| crystal | space group | experimental value | functional | volume [Å³ per atom] |
|---|---|---|---|---|
| Dy2SeS | No. 160 | - | r2SCAN+rVV10 | 22.1 |
| HgLi2SiSe4 | No. 121 | - | r2SCAN+rVV10 | 23.6 |
| AlW2Si3 | No. 99 | - | r2SCAN | 13.8 |
| Zr2AlSi2 | Immm | - | r2SCAN | 17.2 |
| chalcopyrite ZnSiAs2 | I-42d | - | r2SCAN | 21.4 |
| NbTiTe4 | No. 10 | - | vdW-DF3-opt2 | 26.2 |
| SnMnCaO4 | No. 74 | - | r2SCAN+U | 13.7 |
| Sb8Te3 | No. 166 | - | rev-vdW-DF2 | 31.9 |
| Ti2CrB2 | P4/mbm | - | r2SCAN | 10.8 |
| Ni16FeCa2 | No. 160 | - | r2SCAN | 12.4 |
| La2SnTe | Cmcm | - | r2SCAN | 33.4 |
| AlBi23Ge2O40 | No. 1 | - | r2SCANh | 16.0 |
| Zn12Ca2Li5 | No. 166 | - | r2SCAN+rVV10 | 15.8 |
| HoMnO4 | I41/amd | - | r2SCAN+rVV10 | 12.8 |
| SnAgLu | No. 189 | - | r2SCAN | 22.6 |
| In24MnSi23O72 | No. 149 | - | r2SCAN | 13.4 |
| NaSbI4 | C2/m | - | r2SCAN+rVV10 | 38.7 |
| InCd2Ba6 | No. 69 | - | r2SCAN | 47.7 |
| Heusler InAu2Ce | - | volume 22.28 Å³/atom (diffraction) | PBEsol | 21.4 |
| SnInCuSe4 | No. 82 | - | r2SCAN | 27.1 |
| PbGeS2 | P21/c | - | HSE06+D3 | 23.4 |
| HfVP | Pnma | - | r2SCAN | 14.8 |
| strontium trisulfide | No. 41 | - | HSEsol | 24.2 |
| CuIn2AsTe2 | Cc | - | r2SCAN | 29.8 |